Calculated properties

Calculations on Al$_{4}$GaAs$_{2}$Sb$_{3}$ (#1) with r2SCAN meta-GGA yield a cell parameter a of 4.223 Å, a lattice parameter b of 5.948 Å and a c lattice constant of 11.19 Å.

With r2SCAN meta-GGA, we obtain for Ta substituting for V in α-Sr2VO4 (I4/mmm) (1 in 5) a cell parameter a of 3.850 Å, a c lattice constant of 12.71 Å, an average of the 6 shortest interatomic distances from the doping site of 1.971 Å and a ΔV/V (per-atom volumes) of 2.971 %.

Calculations on Zn$_{3}$HgSe$_{2}$Te$_{2}$ (#160) with r2SCAN meta-GGA yield a cell parameter a of 4.238 Å and a c lattice constant of 42.01 Å.

Calculations on the point defect W$_{Si}$ (site 4 of 5) in 15R-silicon carbide (1 in 35) with r2SCAN meta-GGA yield a cell parameter a of 3.089 Å, a c lattice constant of 37.91 Å, an average of the 4 shortest interatomic distances from the doping site of 2.033 Å and a ΔV/V (per-atom volumes) of 1.090 %.

Calculations on GaZnNi$_{4}$Hf$_{2}$ (#164) with r2SCAN meta-GGA yield a cell parameter a of 4.043 Å, a c lattice constant of 7.954 Å, a crystal density of 10.72 g/cm3, a ⟨d$_{NN}$⟩ of 2.490 Å and a minimum atomic pair distance r$_{min}$ of 2.432 Å.

Calculations on RhY$_{3}$Si$_{3}$ (#2) with r2SCAN meta-GGA yield a cell parameter a of 4.226 Å, a lattice parameter b of 5.698 Å and a c lattice constant of 12.86 Å.

Calculations on an ultrathin sheet of Pd$_{2}$GeO$_{6}$ with HSE06 hybrid DFT yield a cell parameter a of 2.960 Å, a lattice parameter b of 15.44 Å and a height difference Δz between the highest and lowest atoms of 1.939 Å.

With r2SCAN+D3(BJ), we obtain for the point defect N$_{Se}$ (site 3 of 6) in MoWNbSe$_{6}$ (#8) (1 in 18) a cell parameter a of 12.97 Å, a lattice parameter b of 3.337 Å, a c lattice constant of 10.03 Å, an average of the 3 shortest interatomic distances from the doping site of 2.008 Å and a ΔV/V (per-atom volumes) of -0.813 %.

With r2SCAN meta-GGA, we obtain for the point defect Ga$_{Nb}$ (3-fold site) in Nb$_{4}$Ba$_{5}$O$_{15}$ (#164) (1 in 4) a cell parameter a of 5.755 Å, a c lattice constant of 11.93 Å, an average of the 3 shortest interatomic distances from the doping site of 1.940 Å and a ΔV/V (per-atom volumes) of -1.011 %.

Calculations on NbLi$_{8}$O$_{6}$ (#148) with r2SCAN meta-GGA yield a cell parameter a of 5.400 Å and a c lattice constant of 15.31 Å.

Calculations on ordered Sn$_{0.25}$Ge$_{0.625}$Si$_{0.125}$ (#25) with r2SCAN meta-GGA yield a cell parameter a of 4.143 Å, a lattice parameter b of 4.156 Å and a c lattice constant of 11.78 Å.

With r2SCAN meta-GGA, we obtain for GaNiHf (#189) a cell parameter a of 6.826 Å, a c lattice constant of 3.382 Å, a crystal density of 11.20 g/cm3, a ⟨d$_{NN}$⟩ of 2.553 Å and a minimum atomic pair distance r$_{min}$ of 2.454 Å.

With r2SCAN meta-GGA, we obtain for the point defect Se$_{Nb}$ in rhombohedral potassium niobate (1 in 9) a cell parameter a of 5.695 Å, a c lattice constant of 7.023 Å, an average of the 6 shortest interatomic distances from the doping site of 2.048 Å and a ΔV/V (per-atom volumes) of 1.091 %.

With DFT (PBEsol), we obtain for a (0001)-cut slab of CoMn$_{3}$ (about 8 Å thick) a cell parameter a of 4.906 Å, a ⟨d$_{NN}$⟩ of 2.300 Å and a height difference Δz between the highest and lowest atoms of 5.819 Å.

With r2SCAN meta-GGA, we obtain for the point defect La$_{Ti}$ in rocksalt titanium nitride (#225) (1 in 27) a cell parameter a of 4.280 Å, an average of the 6 shortest interatomic distances from the doping site of 2.341 Å and a ΔV/V (per-atom volumes) of 3.409 %.

Calculations on Cl substituting for S (site 4 of 4) in TaW3S8 (Imm2) (1 in 16) with r2SCAN+D3(BJ) yield a cell parameter a of 3.204 Å, a lattice parameter b of 24.65 Å, a c lattice constant of 5.547 Å, an average of the 3 shortest interatomic distances from the doping site of 2.486 Å and a ΔV/V (per-atom volumes) of -0.107 %.

With DFT (PBEsol), we obtain for La2Pt4SnSi3 (P-4m2) a cell parameter a of 4.327 Å and a c lattice constant of 10.12 Å.

With r2SCAN meta-GGA, we obtain for the point defect Cd$_{Cu}$ in A-site-ordered perovskite V$_{4}$Cu$_{3}$NaO$_{12}$ (1 in 6) (remark: doubtful: the cells may differ in a second way, such as a distortion that only some of them made, so their differences needn't come from the stated change) a cell parameter a of 7.315 Å and a ΔV/V (per-atom volumes) of 4.495 %.

Calculations on the point defect Zn$_{Al}$ (next to 1 As, 1 Ga and 2 P) in Al$_{3}$Ga$_{5}$P$_{5}$As$_{3}$ (#1) (1 in 6) with r2SCAN meta-GGA yield a cell parameter a of 3.883 Å, a lattice parameter b of 6.794 Å, a c lattice constant of 13.27 Å, an average of the 4 shortest interatomic distances from the doping site of 2.392 Å and a ΔV/V (per-atom volumes) of -0.448 %.

With r2SCAN meta-GGA, we obtain for the point defect Sb$_{Co}$ in CaF2-type cobalt disilicide (1 in 8) a cell parameter a of 5.440 Å, an average of the 8 shortest interatomic distances from the doping site of 2.653 Å and a ΔV/V (per-atom volumes) of 7.247 %.

With r2SCAN meta-GGA, we obtain for Sn$_{4}$AgAuNi$_{2}$ (#12) a cell parameter a of 12.88 Å, a lattice parameter b of 4.108 Å and a c lattice constant of 7.123 Å.

With r2SCAN+D3(BJ), we obtain for the point defect Br$_{Te}$ in 1T-silicon ditelluride (1 in 18) a cell parameter a of 3.796 Å, a c lattice constant of 6.686 Å, an average of the 3 shortest interatomic distances from the doping site of 2.867 Å and a ΔV/V (per-atom volumes) of 0.114 %.

Calculations on CuBa$_{2}$TeO$_{6}$ (#139) with r2SCAN meta-GGA (remark: doubtful: two programs disagree under PBEsol) yield a cell parameter a of 5.601 Å and a c lattice constant of 8.674 Å.

With r2SCAN meta-GGA, we obtain for Ba2TiO4 (P21/c) a cell parameter a of 6.148 Å, a lattice parameter b of 7.682 Å, a c lattice constant of 11.87 Å and an angle β between the conventional lattice vectors a and c of 117.4 °.

Calculations on copper indium telluride (#160) with r2SCAN meta-GGA yield a cell parameter a of 4.392 Å, a c lattice constant of 21.75 Å, a crystal density of 5.944 g/cm3, a ⟨d$_{NN}$⟩ of 2.645 Å and an average nearest-neighbor distance around Cu (CN = 4) of 2.606 Å. Measurements on CuInTe2 (chalcopyrite, I-42d) find a density of 6.1 g/cm³.

Calculations on the point defect Cd$_{Cu}$ in CFTS (#121) (1 in 8) with r2SCAN meta-GGA (remark: not the ground state) yield a cell parameter a of 5.487 Å, a c lattice constant of 10.75 Å, an average of the 4 shortest interatomic distances from the doping site of 2.514 Å and a ΔV/V (per-atom volumes) of 2.722 %.

Calculations on Sn$_{2}$Ca$_{5}$Sb (#69) with r2SCAN meta-GGA yield a cell parameter a of 11.52 Å, a lattice parameter b of 11.52 Å and a c lattice constant of 15.08 Å.

With r2SCAN meta-GGA, we obtain for Y2TiNbGe2 (P-4m2) a cell parameter a of 4.042 Å and a c lattice constant of 7.742 Å.

With DFT (PBEsol), we obtain for trigonal V$_{2}$ErK$_{3}$O$_{8}$ a cell parameter a of 5.877 Å and a c lattice constant of 7.501 Å. Experiment gives it a = 5.88, c = 7.604 Å (293 K, diffraction).

With DFT (PBEsol), we obtain for Ga$_{2}$Fe$_{3}$Mn$_{3}$ (#47) a cell parameter a of 3.353 Å, a lattice parameter b of 3.696 Å and a c lattice constant of 7.460 Å.

With r2SCAN meta-GGA, we obtain for W substituting for Nb (next to 8 Nb) in Nb9Mo7 (Pm-3m) (1 in 18) a cell parameter a of 6.448 Å, an average of the 8 shortest interatomic distances from the doping site of 2.789 Å and a ΔV/V (per-atom volumes) of -0.315 %.

Calculations on InAl5Sb6 (Pm) with DFT (PBEsol) yield a cell parameter a of 7.620 Å, a lattice parameter b of 4.407 Å and a c lattice constant of 10.77 Å.